With DFT-PBE, we obtain for YScAlN3 [P3m1] a unit cell dimension a of 3.209 Å, a lattice parameter c of 7.772 Å, a density of 4.859 g cm⁻³, a ⟨d_NN⟩ of 2.230 Å, a min. Y–1NN distance of 2.360 Å and a longest center-to-vertex distance in the Y coordination polyhedron of 2.363 Å.
With DFT-r2SCAN, we obtain for Pb6SeTe5 [P-3m1] a unit cell dimension a of 4.579 Å, a lattice parameter c of 22.44 Å, a density of 7.986 g cm⁻³, a ⟨d_NN⟩ of 3.227 Å, a min. Se–1NN distance of 3.130 Å and a longest center-to-vertex distance in the Se coordination polyhedron of 3.130 Å.
Calculations on Bi2Sb2SeTe5 [R3m] (-1.5% biaxial strain in the (0001) plane) with PBE+D3(BJ) yield a unit cell dimension a of 4.221 Å, a lattice parameter c of 60.56 Å, a density of 7.349 g cm⁻³, a ⟨d_NN⟩ of 3.026 Å, a min. Se–1NN distance of 3.001 Å and a longest center-to-vertex distance in the Se coordination polyhedron of 3.064 Å.
Calculations on ordered InP₀.₄As₀.₆ [Imm2, no. 44] with DFT-r2SCAN yield a unit cell dimension a of 4.263 Å, a unit cell dimension b of 21.32 Å, a lattice parameter c of 6.020 Å, a density of 5.225 g cm⁻³, a ⟨d_NN⟩ of 2.591 Å and a min. In–1NN distance of 2.564 Å.
Calculations on Na2OsSe4 [P-62m] with DFT-PBE yield a unit cell dimension a of 13.21 Å, a lattice parameter c of 3.090 Å, a density of 5.886 g cm⁻³ and a ⟨d_NN⟩ of 2.646 Å.
With DFT-r2SCAN, we obtain for ordered Cd₀.₄Zn₀.₆S₀.₈Se₀.₂ [R3m, no. 160] (at p = 0.5 GPa) a unit cell dimension a of 3.965 Å, a lattice parameter c of 49.15 Å, a density of 4.677 g cm⁻³, a ⟨d_NN⟩ of 2.401 Å, a min. Cd–1NN distance of 2.497 Å and a longest center-to-vertex distance in the Cd coordination polyhedron of 2.530 Å.
With DFT (LDA), we obtain for KLaZr₂O₆ [I4̄2m, no. 121] (at p = 3 GPa) a unit cell dimension a of 5.622 Å, a lattice parameter c of 8.299 Å, a density of 5.779 g cm⁻³, a ⟨d_NN⟩ of 2.162 Å, a min. La–1NN distance of 2.393 Å and a longest center-to-vertex distance in the La coordination polyhedron of 2.393 Å.
With DFT-PBEsol, we obtain for ordered Ga₀.₇₅Al₀.₂₅As₀.₂₅Sb₀.₇₅ [R3m, no. 160] (biaxial ε_∥ = -1.5%, (0001) plane) a unit cell dimension a of 4.187 Å, a lattice parameter c of 41.90 Å, a density of 5.296 g cm⁻³, a ⟨d_NN⟩ of 2.554 Å, a min. Ga–1NN distance of 2.463 Å and a longest center-to-vertex distance in the Ga coordination polyhedron of 2.633 Å.
Calculations on CoB [Pnma] with DFT-PBEsol yield a unit cell dimension a of 5.078 Å, a unit cell dimension b of 3.050 Å, a lattice parameter c of 3.884 Å, a density of 7.702 g cm⁻³, a ⟨d_NN⟩ of 1.953 Å and a min. Co–1NN distance of 2.061 Å. In the lab, it shows a = 5.25, b = 3.042, c = 3.956 Å (powder X-ray diffraction, on the paper's own axes) and a density of 7.25 g/cm³ (291 K).
With DFT-PBEsol, we obtain for MnFeCo₃Ni₃ [R3̄m, no. 166] (biaxial ε_∥ = -0.75%, (0001) plane) a unit cell dimension a of 4.890 Å, a lattice parameter c of 12.22 Å, a density of 9.126 g cm⁻³, a ⟨d_NN⟩ of 2.445 Å, a min. Co–1NN distance of 2.445 Å and a longest center-to-vertex distance in the Co coordination polyhedron of 2.478 Å.
With DFT-PBEsol, we obtain for TiPdSi₂ [Pmc2₁, no. 26] (biaxial ε_∥ = -0.5%, (100) plane) a unit cell dimension a of 3.752 Å, a unit cell dimension b of 4.742 Å, a lattice parameter c of 6.509 Å, a density of 6.036 g cm⁻³, a ⟨d_NN⟩ of 2.437 Å and a min. Pd–1NN distance of 2.432 Å.
Calculations on LuRe₆Sn₆ [P6/mmm, no. 191] (biaxial ε_∥ = +1.2%, (0001) plane) with DFT-PBEsol yield a unit cell dimension a of 5.529 Å, a lattice parameter c of 9.192 Å, a density of 13.68 g cm⁻³, a ⟨d_NN⟩ of 2.825 Å, a min. Lu–1NN distance of 3.147 Å and a longest center-to-vertex distance in the Lu coordination polyhedron of 3.577 Å.
With DFT-r2SCAN, we obtain for MgTi₄O₈ [R3̄m, no. 166] a unit cell dimension a of 5.986 Å, a lattice parameter c of 14.14 Å, a density of 3.903 g cm⁻³, a ⟨d_NN⟩ of 2.002 Å, a min. Mg–1NN distance of 2.141 Å and a longest center-to-vertex distance in the Mg coordination polyhedron of 2.141 Å.
With DFT-PBEsol, we obtain for LiNbO3-type TiFeO₃ a unit cell dimension a of 5.039 Å, a lattice parameter c of 13.79 Å, a density of 4.984 g cm⁻³, a ⟨d_NN⟩ of 1.922 Å, a min. Fe–1NN distance of 2.013 Å and a longest center-to-vertex distance in the Fe coordination polyhedron of 2.126 Å. Experiment gives TiFeO3 (R3c) a = 5.124, c = 13.733 Å (LiNbO3-type, natural grains in shocked meteorite, electron diffraction) and a density of 4.9 g/cm³ (wangdaodeite (LiNbO3 type)).
Calculations on NbTi₃Si₄ [Pmmm, no. 47] with DFT-PBEsol yield a unit cell dimension a of 3.552 Å, a unit cell dimension b of 4.303 Å, a lattice parameter c of 7.579 Å, a density of 5.002 g cm⁻³ and a ⟨d_NN⟩ of 2.588 Å.
Calculations on NiAs-type CrTe [P6₃/mmc, no. 194] (biaxial ε_∥ = +1%, (0001) plane) with DFT-PBE (remark: not the ground state) yield a unit cell dimension a of 4.188 Å, a lattice parameter c of 5.926 Å, a density of 6.625 g cm⁻³, a ⟨d_NN⟩ of 2.836 Å, a min. Cr–1NN distance of 2.836 Å and a longest center-to-vertex distance in the Cr coordination polyhedron of 2.963 Å. In experiments on unstrained CrTe (P63/mmc), a = 3.97, c = 6.19 Å (295 K, X-ray diffraction).
With DFT-PBE, we obtain for LiAuO [Fddd, no. 70] (uniaxial strain ε = -0.75% along [100]) a unit cell dimension a of 7.517 Å, a unit cell dimension b of 8.654 Å, a lattice parameter c of 9.823 Å, a density of 9.143 g cm⁻³, a ⟨d_NN⟩ of 2.005 Å and a min. Au–1NN distance of 2.096 Å.
Calculations on In₂TeP [Imma, no. 74] (at p = 4 GPa) with r2SCAN+D3(BJ) yield a unit cell dimension a of 6.855 Å, a unit cell dimension b of 7.014 Å, a lattice parameter c of 8.070 Å, a density of 6.646 g cm⁻³, a ⟨d_NN⟩ of 2.732 Å and a min. P–1NN distance of 2.670 Å.
Calculations on LaLuAl₂O₆ [R32, no. 155] with DFT-PBEsol yield a unit cell dimension a of 5.297 Å, a lattice parameter c of 12.82 Å, a density of 7.416 g cm⁻³, a ⟨d_NN⟩ of 1.976 Å, a min. Lu–1NN distance of 2.226 Å and a longest center-to-vertex distance in the Lu coordination polyhedron of 2.226 Å.
Calculations on Cs₂SeBrF₆ [Fm3̄m, no. 225] with DFT-r2SCAN yield a unit cell dimension a of 9.637 Å, a density of 3.998 g cm⁻³ and a ⟨d_NN⟩ of 2.307 Å.
With PBE+D3(BJ), we obtain for NbWS₄ [P6̄m2, no. 187] a unit cell dimension a of 3.225 Å, a lattice parameter c of 12.00 Å, a density of 6.223 g cm⁻³ and a ⟨d_NN⟩ of 2.435 Å.
Calculations on Ni2In3 [P-3m1] (-1% biaxial strain in the (0001) plane) with DFT-PBE yield a unit cell dimension a of 4.387 Å, a lattice parameter c of 5.402 Å, a density of 8.517 g cm⁻³, a ⟨d_NN⟩ of 2.658 Å, a min. Ni–1NN distance of 2.646 Å and a longest center-to-vertex distance in the Ni coordination polyhedron of 2.960 Å. Experimentally, unstrained Ni2In3 (P-3m1) has a = 4.387, c = 5.295 Å (diffraction).
Calculations on CsBSe₃ [P2₁/c, no. 14] (uniaxial strain ε = -2% along [010]) with DFT-PBEsol yield a unit cell dimension a of 7.586 Å, a unit cell dimension b of 12.43 Å, a lattice parameter c of 6.182 Å, a density of 4.491 g cm⁻³, a ⟨d_NN⟩ of 2.358 Å and a min. Cs–1NN distance of 3.588 Å. In experiments on CsBSe3 (P21/c), a = 7.57, b = 12.791, c = 6.171 Å (X-ray diffraction, on the paper's own axes).
Calculations on Ga₂BSb₃ [P3m1, no. 156] (at p = 1.5 GPa) with DFT-r2SCAN yield a unit cell dimension a of 4.102 Å, a lattice parameter c of 10.16 Å, a ⟨d_NN⟩ of 2.453 Å and a Sb-site bond distance averaged over the first neighbor shell of 2.511 Å.
With DFT-PBEsol, we obtain for NaLaHf₂O₆ [I4̄2m, no. 121] a unit cell dimension a of 5.632 Å, a lattice parameter c of 8.236 Å, a density of 7.815 g cm⁻³ and a ⟨d_NN⟩ of 2.155 Å.
With PBE+D3(BJ), we obtain for CuSbS2 [Pnma] a unit cell dimension a of 6.020 Å, a unit cell dimension b of 3.768 Å, a lattice parameter c of 14.21 Å, a density of 5.139 g cm⁻³ and a ⟨d_NN⟩ of 2.331 Å. When it is measured, a = 6.018, b = 3.796, c = 14.495 Å (diffraction, on the paper's own axes) and the density is 4.95 g/cm³ (chalcostibite).
With DFT-PBEsol, we obtain for Fe₃NiN [Pm3̄m, no. 221] a unit cell dimension a of 3.730 Å, a density of 7.686 g cm⁻³, a ⟨d_NN⟩ of 2.020 Å, a min. Ni–1NN distance of 2.638 Å and a longest center-to-vertex distance in the Ni coordination polyhedron of 2.638 Å. In experiments on Fe3NiN (Pm-3m), a = 3.79 Å (cubic antiperovskite).
Calculations on Co₃Cu₂ [P3̄m1, no. 164] (uniaxial strain ε = +3.6% along [0001]) with DFT-PBEsol yield a unit cell dimension a of 2.454 Å, a lattice parameter c of 21.00 Å, a density of 9.214 g cm⁻³, a ⟨d_NN⟩ of 2.448 Å, a min. Co–1NN distance of 2.439 Å and a longest center-to-vertex distance in the Co coordination polyhedron of 2.588 Å.
With DFT-PBE, we obtain for Hf₃VCN₃ [I4mm, no. 107] (biaxial ε_∥ = -1%, (001) plane) (remark: doubtful) a unit cell dimension a of 4.442 Å, a lattice parameter c of 9.044 Å, a density of 11.92 g cm⁻³, a ⟨d_NN⟩ of 2.182 Å, a min. V–1NN distance of 2.078 Å and a longest center-to-vertex distance in the V coordination polyhedron of 2.476 Å.
Calculations on PrSm₂NiO₆ [Cmc2₁, no. 36] with PBE+U yield a unit cell dimension a of 9.153 Å, a unit cell dimension b of 11.56 Å and a lattice parameter c of 5.587 Å.
Calculations on HfWCN [R3m, no. 160] with DFT-r2SCAN yield a unit cell dimension a of 3.153 Å, a lattice parameter c of 15.44 Å, a density of 14.55 g cm⁻³ and a ⟨d_NN⟩ of 2.195 Å.
With DFT-PBEsol, we obtain for RuNbO4 [P21/c] a unit cell dimension a of 4.931 Å, a unit cell dimension b of 4.918 Å, a lattice parameter c of 4.948 Å, a density of 7.140 g cm⁻³, a ⟨d_NN⟩ of 2.010 Å and an angle between the a and c axes of the conventional cell of 90.03 degrees.